Computed values

crystal & space group & case & experiment & theory & remark & result \\
\hline
RuCo2NiSi4 & R-3m & -3.6% uniaxial strain along [11-20] & - & PBE & - & electronic DOS in a window of about ±0.2 eV centered on the Fermi energy 0.399 states/eV per atom; E(ε) − E(0) 7.760 meV per atom; σ$_{uniaxial}$ (tensile > 0) -5.954 GPa \\
Co$_4$ScZr & No. 216 & - & - & PBEsol & - & electronic DOS in a window of about ±0.2 eV centered on the Fermi energy 1.049 states/eV per atom \\
MoO$_6$W & No. 123 & pressure: 5 GPa & - & PBEsol & - & electronic DOS in a window of about ±0.2 eV centered on the Fermi energy 0.079 states/eV per atom \\
A7 Sb & - & - & - & r²SCAN+D3(BJ) & doubtful & electronic DOS in a window of about ±0.2 eV centered on the Fermi energy 0.085 states/eV per atom \\
AuZnGaAs2 & P2/m & on the lattice of AgZnGaAs2 & - & LDA & - & electronic DOS in a window of about ±0.2 eV centered on the Fermi energy 0.304 states/eV per atom \\
S$_2$Ti & No. 225 & in the unit cell of ZrS$_2$ & - & PBE & doubtful & electronic DOS in a window of about ±0.2 eV centered on the Fermi energy 0.935 states/eV per atom \\
As$_2$Se$_3$V$_3$ & No. 189 & - & - & PBEsol & - & electronic DOS in a window of about ±0.2 eV centered on the Fermi energy 0.758 states/eV per atom; spin polarisation of the electronic states near the Fermi level 40.64 %; largest local magnetic moment (spin contribution) 0.976 μ_B \\
Bi$_2$Li & No. 63 & - & - & PBEsol & - & electronic DOS in a window of about ±0.2 eV centered on the Fermi energy 0.417 states/eV per atom \\
Re$_2$TaTi & No. 47 & +1% isotropic strain within the (010) plane & - & r2SCAN & - & electronic DOS in a window of about ±0.2 eV centered on the Fermi energy 0.463 states/eV per atom \\
ZnB2CSi & Pmn21 & +1.2% uniaxial strain along [100] & - & PBEsol & - & electronic DOS in a window of about ±0.2 eV centered on the Fermi energy 0.109 states/eV per atom; E(ε) − E(0) 1.462 meV per atom; σ$_{uniaxial}$ (tensile > 0) 2.781 GPa \\
TaReS2Se2 & P3m1 & - & - & LDA & - & electronic DOS in a window of about ±0.2 eV centered on the Fermi energy 0.736 states/eV per atom; largest local magnetic moment (spin contribution) 0.000 μ_B \\
fcc Tl & - & +4.5% shear, axes [001] and [110] & - & rSCAN & - & electronic DOS in a window of about ±0.2 eV centered on the Fermi energy 0.512 states/eV per atom; mean magnitude of the group velocity on the Fermi surface 12.07 10⁵ m/s \\
AlCo$_2$LiO$_4$ & No. 12 & - & - & PBE & - & electronic DOS in a window of about ±0.2 eV centered on the Fermi energy 0.409 states/eV per atom; spin polarisation of the electronic states near the Fermi level -100 %; largest local magnetic moment (spin contribution) 2.459 μ_B \\
FeNi$_3$ & No. 166 & - & FeNi3 (Pm-3m): ordered moment 2.75 μB (for Fe, neutron diffraction) & PBE & - & electronic DOS in a window of about ±0.2 eV centered on the Fermi energy 1.220 states/eV per atom; mean magnitude of the group velocity on the Fermi surface 2.678 10⁵ m/s; spin polarisation of the electronic states near the Fermi level -71.65 %; largest local magnetic moment (spin contribution) 2.622 μ_B \\
Cu$_2$Li & No. 191 & - & - & PBEsol & - & electronic DOS in a window of about ±0.2 eV centered on the Fermi energy 0.295 states/eV per atom \\
Ag$_4$AsSb & No. 99 & [100] axis strained uniaxially by +3% & - & PBE & - & electronic DOS in a window of about ±0.2 eV centered on the Fermi energy 0.416 states/eV per atom; E(ε) − E(0) 1.867 meV per atom; σ$_{uniaxial}$ (tensile > 0) 1.245 GPa \\
C$_3$Si & No. 25 & pressure: 8 GPa & - & PBE+D3(BJ) & - & electronic DOS in a window of about ±0.2 eV centered on the Fermi energy 0.071 states/eV per atom \\
cubic O$_3$Re & No. 221 & - & shear modulus 110.4 GPa (cubic, 300 K, Hill average from single-crystal elastic constants, ultrasonic pulse), C11 570 GPa (O3Re type, single crystal, 303 K, free vibration resonance), C12 7 GPa (O3Re type, single crystal, 303 K, free vibration resonance) & PBEsol & - & electronic DOS in a window of about ±0.2 eV centered on the Fermi energy 0.222 states/eV per atom; mean magnitude of the group velocity on the Fermi surface 8.624 10⁵ m/s; arithmetic mean of the Voigt and Reuss shear moduli 129.7 GPa; aggregate Young's modulus Y (VRH) 333.4 GPa; single-crystal elastic constant C11 658.2 GPa; single-crystal elastic constant C12 58.91 GPa \\
AgAuIn$_4$Sn$_4$ & No. 5 & - & - & revPBE & - & electronic DOS in a window of about ±0.2 eV centered on the Fermi energy 0.423 states/eV per atom \\
In2O & Pn-3m & at 2 GPa & - & WC & - & electronic DOS in a window of about ±0.2 eV centered on the Fermi energy 0.511 states/eV per atom \\
Be$_4$CuZn & No. 216 & - & - & r²SCAN+D3(BJ) & - & electronic DOS in a window of about ±0.2 eV centered on the Fermi energy 0.147 states/eV per atom \\
NiZn & No. 166 & in the unit cell of CuZn & - & vdW-DF-cx & - & electronic DOS in a window of about ±0.2 eV centered on the Fermi energy 0.830 states/eV per atom; largest local magnetic moment (spin contribution) 0.000 μ_B \\
CsCl-type HfOs & - & - & - & WC & - & electronic DOS in a window of about ±0.2 eV centered on the Fermi energy 0.143 states/eV per atom; Drude ħω_p (rms average over x, y and z) 4.290 eV; (ρλ)_avg over directions 24.09 10⁻¹⁶ Ω m² \\
hexagonal close-packed Rh & - & - & - & BLYP & - & electronic DOS in a window of about ±0.2 eV centered on the Fermi energy 1.941 states/eV per atom; mean magnitude of the group velocity on the Fermi surface 3.566 10⁵ m/s \\
N$_2$NbTa & No. 44 & -2% isotropic strain within the (100) plane & - & PW91 & - & electronic DOS in a window of about ±0.2 eV centered on the Fermi energy 0.072 states/eV per atom; E(ε) − E(0) 20.86 meV per atom; average in-plane stress (tensile positive) -15.48 GPa \\
hexagonal NTa$_2$ & No. 162 & - & - & r2SCAN & - & electronic DOS in a window of about ±0.2 eV centered on the Fermi energy 0.317 states/eV per atom \\
trigonal TaReS$_2$Te$_2$ & No. 156 & (0001) biaxial strain, ε = -0.75% & - & PBE & - & electronic DOS in a window of about ±0.2 eV centered on the Fermi energy 0.852 states/eV per atom \\
LuReNiAl & F-43m & +3.6% biaxial strain in the (001) plane & - & r2SCAN & - & electronic DOS in a window of about ±0.2 eV centered on the Fermi energy 0.790 states/eV per atom \\
INbP & No. 156 & - & - & r2SCAN & - & electronic DOS in a window of about ±0.2 eV centered on the Fermi energy 0.949 states/eV per atom; mean magnitude of the group velocity on the Fermi surface 3.088 10⁵ m/s \\
GePd$_2$Si & No. 4 & - & - & PBEsol & - & electronic DOS in a window of about ±0.2 eV centered on the Fermi energy 0.297 states/eV per atom \\
SiSn & Cm & - & - & SCAN & doubtful & electronic DOS in a window of about ±0.2 eV centered on the Fermi energy 0.034 states/eV per atom \\
ClCuInN & No. 160 & - & - & PBE+D3(BJ) & doubtful & electronic DOS in a window of about ±0.2 eV centered on the Fermi energy 0.099 states/eV per atom \\